Computed values

HSE06 run on tetragonal CdZn₁₉Sn₂₀N₄₀ (P4̄) finished: computed Eg = 1.22 eV
r2SCAN run on IrAu7Zn8Sn8 (P-42m) finished: computed Eg = 0.00 eV
G0W0 with spin-orbit coupling run on monoclinic ordered Sb₂Te₀.₅Se₂.₅ (P2₁/c) finished: computed Eg = 1.10 eV
r2SCAN run on HfFeCo2 (P4/mmm) finished: computed Eg = 0.00 eV
r2SCANh run on triclinic Ag₁₂Hg₅PdGe₆S₂₄ (P1) finished: computed Eg = 1.12 eV
HSE06 run on Ca3SnO (P63/mmc) finished: computed Eg = 0.80 eV
HSE06 run on CdZn3S4 (Pmn21) finished: computed Eg = 3.06 eV [experimental value: Cd0.25Zn0.75S (alloy, P63mc): band gap 3.2 eV (film, optical absorption)]
GW (G₀W₀@r2SCAN) run on orthorhombic MgBeI₄ (I222), start: r²SCAN finished: computed Eg = 6.18 eV